MgBi2HfO6 (R3) was studied in r2SCAN+D3(BJ)-ATM, where its static dielectric constant ε_0 equals 38.3.
Li2Ba2BiAs (P-6m2, #187) was studied in GGA-PBEsol (remark: doubtful), where its static dielectric constant ε_0 equals 29.2.
Within GGA-PBEsol, zincblende AlP (F-43m, #216) is found to have a static dielectric constant ε_0 of 10.5. As measured, it has a static permittivity of 9.8 (compilation).
SrO3 (Aea2, #41) was studied in GGA-PBEsol, where its static dielectric constant ε_0 equals 10.1.
Within GGA-PBEsol, scheelite-type ScVO4 (I41/a, #88) is found to have a static dielectric constant ε_0 of 23.1.
CsAcF4 (P4/mmm, #123) was studied in GGA-PBEsol, where its static dielectric constant ε_0 equals 7.7.
KLiO (Cmce) (+2.25% shear strain between [100] and [010]) was studied in r2SCAN+D3(BJ), where its static dielectric constant ε_0 equals 8.9.
Within N12, NaBaSF (P4/nmm, #129) is found to have a static dielectric constant ε_0 of 12.6.
MgGa2HfO6 (R3) (+2.4% uniaxial strain along [11-20]) was studied in r²SCAN, where its static dielectric constant ε_0 equals 15.7.
Within GGA-PBEsol, YAgS2 (P3m1, #156) is found to have a static dielectric constant ε_0 of 14.3.
CdBeZn2S4 (P3m1, #156) (strained +4.5% in shear between [1-100] and [0001]) was studied in GGA-PBEsol, where its static dielectric constant ε_0 equals 9.0.
ordered CsKS0.5Se0.5 (R3m, #160) was studied in r²SCAN, where its static dielectric constant ε_0 equals 6.7.
Within GGA-PBEsol, InAsS4 (I-4, #82) is found to have a static dielectric constant ε_0 of 10.4.
ordered Cd0.25Zn0.75Te (P-4m2, #115) (+0.8% (001) biaxial strain) was studied in GGA-PBEsol (remark: doubtful), where its static dielectric constant ε_0 equals 11.8.
Within r²SCAN, Cu2Al2SO3 (Pm, #6) (remark: doubtful) is found to have a static dielectric constant ε_0 of 13.5.
B3As2Sb (Imm2, #44) (+2.4% (010) biaxial strain) was studied in GGA-PBEsol (remark: doubtful), where its static dielectric constant ε_0 equals 11.1.